Simulation summary

| Compound | Space group | System | Theory | Result | measured |
|---|---|---|---|---|---|
| B2BeMgO5 | P21/c, no. 14 | temperature: 300 | Boltzmann equation in r²SCAN | isotropic average of the lattice thermal conductivity tensor at 300 K (Boltzmann transport, r2SCAN meta-GGA) 9.30 W/mK; mean phonon Γ/ω (r2SCAN, 300 K) 1.2 %; r2SCAN BTE coherent share of κ_lat at 300 K 6 % | - |
| O4TeTl2 | C2/c, no. 15 | temperature: 300 | Boltzmann equation in r²SCAN | isotropic average of the lattice thermal conductivity tensor at 300 K (Boltzmann transport, r2SCAN meta-GGA) 1.06 W/mK | - |
| BaCaNb4O8 | P21/m | temperature: 300 | Boltzmann equation in r²SCAN | isotropic average of the lattice thermal conductivity tensor at 300 K (Boltzmann transport, r2SCAN meta-GGA) 17.47 W/mK; lattice thermal conductivity along the least conductive direction at 300 K (r2SCAN) 4.38 W/mK; lattice thermal conductivity anisotropy κ_max/κ_min at 300 K (r2SCAN) 5.6; mean phonon Γ/ω (r2SCAN, 300 K) 0.6 %; r2SCAN BTE coherent share of κ_lat at 300 K 3 % | - |
| β-zirconium nitride iodide | - | temperature: 300 | Boltzmann equation in r²SCAN+rVV10 | isotropic average of the lattice thermal conductivity tensor at 300 K (Boltzmann transport, r2SCAN meta-GGA) 11.35 W/mK | - |
| Be2PdS3 | P42/mmc, no. 131 | temperature: 300 | Boltzmann equation in r²SCAN | isotropic average of the lattice thermal conductivity tensor at 300 K (Boltzmann transport, r2SCAN meta-GGA) 48.19 W/mK | - |
| UO3 (uranium trioxide) | P-3m1, no. 164 | temperature: 300 | Boltzmann equation in r²SCAN+rVV10 | isotropic average of the lattice thermal conductivity tensor at 300 K (Boltzmann transport, r2SCAN meta-GGA) 5.32 W/mK | - |
| Al2As3K3 | P21/m, no. 11 | - | Boltzmann equation in r²SCAN+rVV10 | isotropic average of the lattice thermal conductivity tensor at 300 K (Boltzmann transport, r2SCAN meta-GGA) 1.25 W/mK; lowest principal lattice thermal conductivity at 300 K from the phonon Boltzmann equation with r2SCAN force constants 0.88 W/mK; ratio of largest to smallest principal lattice thermal conductivity at 300 K from the phonon Boltzmann equation at the r²SCAN level 1.94 | - |
| TaNb3B4O16 | P-4m2 | temperature: 300, grain: 20 | Boltzmann equation in r²SCAN | isotropic average of the lattice thermal conductivity tensor at 300 K (Boltzmann transport, r2SCAN meta-GGA) 34.72 W/mK; lowest principal lattice thermal conductivity at 300 K from the phonon Boltzmann equation with r2SCAN force constants 31.20 W/mK; ratio of largest to smallest principal lattice thermal conductivity at 300 K from the phonon Boltzmann equation at the r²SCAN level 1.34; average frequency-normalised phonon linewidth at 300 K (Boltzmann transport, r2SCAN) 0.6 %; r2SCAN BTE coherent share of κ_lat at 300 K 2 %; lattice thermal conductivity κL at 300 K with 20 nm grains (r2SCAN) 8.0 W/mK | - |
| S2Se2SnZr | P-3m1, no. 164 | temperature: 300 | Boltzmann equation in r²SCAN+rVV10 | isotropic average of the lattice thermal conductivity tensor at 300 K (Boltzmann transport, r2SCAN meta-GGA) 8.25 W/mK; lowest principal lattice thermal conductivity at 300 K from the phonon Boltzmann equation with r2SCAN force constants 1.17 W/mK; r2SCAN+rVV10 anisotropy ratio (max/min) of the lattice thermal conductivity at 300 K 10.1; mean phonon Γ/ω (r2SCAN+vdW, 300 K) 3.0 %; r2SCAN BTE coherent share of κ_lat at 300 K 1 % | - |
| 1T-HfSe2 | P-3m1 | - | Boltzmann equation in r²SCAN+D4 | isotropic average of the lattice thermal conductivity tensor at 300 K (Boltzmann transport, r2SCAN meta-GGA) 8.19 W/mK | - |
| LiLa2TaO6 | P21/c | - | Boltzmann equation in r²SCAN | isotropic average of the lattice thermal conductivity tensor at 300 K (Boltzmann transport, r2SCAN meta-GGA) 2.12 W/mK | - |
| AgIn5Te8 | P-42m, no. 111 | - | Boltzmann equation in r²SCAN+rVV10 | isotropic average of the lattice thermal conductivity tensor at 300 K (Boltzmann transport, r2SCAN meta-GGA) 1.80 W/mK; lowest principal lattice thermal conductivity at 300 K from the phonon Boltzmann equation with r2SCAN force constants 1.07 W/mK; ratio of largest to smallest principal lattice thermal conductivity at 300 K from the phonon Boltzmann equation at the r²SCAN level 2.02 | thermal conductivity 1.08 W/(m K) (polycrystal, 295 K, laser flash) |
| YOBr | R-3m | temperature: 300 | Boltzmann equation in r²SCAN+D4 | isotropic average of the lattice thermal conductivity tensor at 300 K (Boltzmann transport, r2SCAN meta-GGA) 10.53 W/mK; lowest principal lattice thermal conductivity at 300 K from the phonon Boltzmann equation with r2SCAN force constants 1.18 W/mK; ratio of largest to smallest principal lattice thermal conductivity at 300 K from the phonon Boltzmann equation at the r²SCAN level 12.90; average frequency-normalised phonon linewidth at 300 K (Boltzmann transport, r2SCAN) 1.2 %; r2SCAN BTE coherent share of κ_lat at 300 K 1 % | - |
| DySCl | Pmmn | temperature: 300 | Boltzmann equation in r²SCAN+rVV10 | isotropic average of the lattice thermal conductivity tensor at 300 K (Boltzmann transport, r2SCAN meta-GGA) 4.66 W/mK; lowest principal lattice thermal conductivity at 300 K from the phonon Boltzmann equation with r2SCAN force constants 0.81 W/mK; r2SCAN+rVV10 anisotropy ratio (max/min) of the lattice thermal conductivity at 300 K 8.5; mean phonon Γ/ω (r2SCAN+vdW, 300 K) 1.7 %; r2SCAN BTE coherent share of κ_lat at 300 K 2 % | - |
| K4S2Te | R-3m, no. 166 | temperature: 300 | Boltzmann equation in r²SCAN+rVV10 | isotropic average of the lattice thermal conductivity tensor at 300 K (Boltzmann transport, r2SCAN meta-GGA) 1.20 W/mK | - |
| Cl2IPZn3 | Pm, no. 6 | - | Boltzmann equation in r²SCAN+rVV10 | isotropic average of the lattice thermal conductivity tensor at 300 K (Boltzmann transport, r2SCAN meta-GGA) 1.88 W/mK; lowest principal lattice thermal conductivity at 300 K from the phonon Boltzmann equation with r2SCAN force constants 1.36 W/mK; off-diagonal share of the phonon thermal conductivity at 300 K (r2SCAN including dispersion interactions) 5 %; mean phonon Γ/ω (r2SCAN+vdW, 300 K) 4.1 %; ratio of largest to smallest principal lattice thermal conductivity at 300 K from the phonon Boltzmann equation at the r²SCAN level 1.63 | - |